Cd₄ZnSTeSe₃ (space group C2) (uniaxial [010] strain of +0.8%) was studied in M11, where its computed smallest direct gap equals 6.498 eV.
Within DD-r2SCANH, CO (space group Pnma) (at 2 gigapascals) is found to have a computed smallest direct gap of 10.38 eV.
Ca₄Sn₂S₃O₅ (space group Pm) was studied in LAK, where its computed smallest direct gap equals 1.515 eV.
Within M05-2X, C₆H₆N₂O₂S (space group P1̄) is found to have a computed smallest direct gap of 6.499 eV.
Within SOGGA11-X, Ga₂BPAs₂ (space group Imm2) is found to have a computed smallest direct gap of 3.176 eV.
Within HSE06 hybrid DFT, MgHg₆S₇ (space group R3m) is found to have a computed smallest direct gap of 0.732 eV.
Within CAM-B3LYP, Cs₂TlAs (space group Amm2) is found to have a computed smallest direct gap of 2.885 eV.
Within HISS, C22H8S6 (space group P-1) (at 1 GPa) is found to have a computed smallest direct gap of 1.501 eV and a hole mass (harmonic mean over directions) of 2.281 m_e.
Within r2SCAN meta-GGA, SrAg₂S₂ (space group P3̄m1) is found to have a computed smallest direct gap of 1.236 eV.
Within HSEsol, LiSr₂AuO₄ (space group P4/mmm) (+2% biaxial strain parallel to (001), zero out-of-plane strain) is found to have a computed smallest direct gap of 2.881 eV.
Within HSE06 hybrid DFT, Pb2Hg3S4Se (space group R3m) is found to have a computed smallest direct gap of 0.561 eV.
Within LC-ωPBE, CsGeO6Br (space group P312) is found to have a computed smallest direct gap of 9.214 eV.
33R-SiC (space group R3m) (+1.2% biaxial strain in the (10-10) plane) was studied in HSE06 hybrid DFT, where its computed smallest direct gap equals 4.125 eV. Measurements on unstrained SiC (3C, F-43m) find a smallest direct gap of 6.0 eV (298 K).
Within PBE0, Ba2Al2O5 (space group P4/mmm) (at 10 GPa) is found to have a computed smallest direct gap of 3.367 eV.
LuBiC3N6 (space group R3) was studied in DFT (PBEsol), where its computed smallest direct gap equals 2.790 eV.
Zn₅HgSSe₅ (space group R3) was studied in M05-2X, where its computed smallest direct gap equals 4.478 eV.
C₆N₄ (space group P2₁/c) was studied in HSE06+D3, where its computed smallest direct gap equals 3.307 eV.
Rb5LiSbAs (space group R3m) was studied in DFT (PBEsol), where its computed smallest direct gap equals 0.652 eV.
Within HSE06+D3(BJ), Sn5SSe9 (space group P3m1) is found to have a computed smallest direct gap of 1.604 eV.
Rb₂AgLaCl₆ (space group Fm3̄m) (+1.5% equibiaxial strain in (110)) was studied in PBEsol+D3, where its computed smallest direct gap equals 3.516 eV.
MgSc₂ZrO₆ (space group R3) was studied in SCAN, where its computed smallest direct gap equals 4.946 eV.
Within LC-ωPBE, Li₂HPSe₄ (space group P1) is found to have a computed smallest direct gap of 7.872 eV.
Within HSE06 hybrid DFT, ScInTeS5 (space group P1) (on the lattice of InGaTeS5) is found to have a computed smallest direct gap of 2.388 eV and a hole mass (harmonic mean over directions) of 1.771 m_e.
Cu₂ZnGeS₄ (space group Ama2) (-2% equibiaxial strain in (001)) was studied in HSE06 hybrid DFT (remark: doubtful: the cell may not be fully relaxed), where its computed smallest direct gap equals 1.530 eV, its median energy of the optical transitions equals 6.795 eV, its energy relative to the unstrained cell equals 7.205 meV/atom and its mean in-plane stress, positive in tension equals -2.347 GPa. When unstrained Cu2ZnGeS4 (Pmn21) is measured, the smallest direct gap is 2.38 eV (300 K, electrolyte electroreflectance).